DFT results

At the GGA-PBEsol level, AcMgGa2 (space group Pnma) shows an atomic volume of 24.5 Å³/atom. According to r²SCAN, full-Heusler Pd2HfGa has an atomic volume of 16.1 Å³/atom. According to r²SCAN+rVV10, BaP2 (space group P21/c) has an atomic volume of 26.6 Å³/atom. At the HSE level, La3YO6 (space group Ia-3) shows an atomic volume of 17.4 Å³/atom. At the r²SCAN+rVV10 level, zinc-blende InAs (space group F-43m) shows an atomic volume of 28.1 Å³/atom. Experiment gives it a volume of 27.79 Å³/atom (diffraction). At the r²SCAN level, CuGa5Se8 (space group P-42m) shows an atomic volume of 23.9 Å³/atom. At the HSEsol level, Mg3Cd8SnTe12 (space group P1) shows an atomic volume of 34.5 Å³/atom. According to GGA-PBEsol, Sr5Nb5O17 (space group Immm) has an atomic volume of 13.7 Å³/atom. Measurements on Sr5Nb5O17 (Pnnm) find a volume of 13.62 Å³/atom (295 K, diffraction). At the r²SCAN level, CaAl28O42 (space group R-3) (treated as non-magnetic) shows an atomic volume of 8.8 Å³/atom. According to r²SCAN, Na3AgIn2 (space group Fd-3m) has an atomic volume of 26.5 Å³/atom. In the lab, it shows a volume of 26.87 Å³/atom (diffraction). At the r²SCANh level, Hf8Si(CN2)3N10 (space group C2/m) (no spin) shows an atomic volume of 12.6 Å³/atom. According to r²SCAN, Sr3Au2Zn3 (space group Cmcm) has an atomic volume of 26.7 Å³/atom. At the r²SCAN+rVV10 level, NiMo6Te8 (space group P1) shows an atomic volume of 24.1 Å³/atom. According to r²SCAN+rVV10, CsAu2Bi2 (space group P2_1/m) has an atomic volume of 29.6 Å³/atom. At the r²SCANh level, MgZn26S27 (space group F-43m) shows an atomic volume of 19.7 Å³/atom. At the GGA-PBEsol level, VNi8 (space group I4/mmm) shows an atomic volume of 10.5 Å³/atom. According to r²SCAN, epsilon1-Cu3Ge (space group Pmmn) has an atomic volume of 12.4 Å³/atom. According to HSE, Pr7ZrNi8Bi8 (space group F-43m) has an atomic volume of 23.7 Å³/atom. At the r²SCAN level, Sm3SbO7 (space group Cmcm) shows an atomic volume of 14.1 Å³/atom. According to HSE, Hf2(CN2)N2 (space group P-3m1) has an atomic volume of 12.3 Å³/atom. At the r²SCAN+U level, Mo31PO48 (space group R3) shows an atomic volume of 12.0 Å³/atom. At the r²SCAN+rVV10 level, HgTe (space group F-43m) (treated as non-magnetic) shows an atomic volume of 34.8 Å³/atom. Measurements on HgTe (F-43m) find a volume of 33.50 Å³/atom (diffraction). At the r²SCAN level, Sr5Ge3 (space group I4/mcm) shows an atomic volume of 32.9 Å³/atom. In the lab, it shows a volume of 32.61 Å³/atom (298 K, diffraction). At the r²SCAN level, FePt5 (space group Cmmm) shows an atomic volume of 14.9 Å³/atom.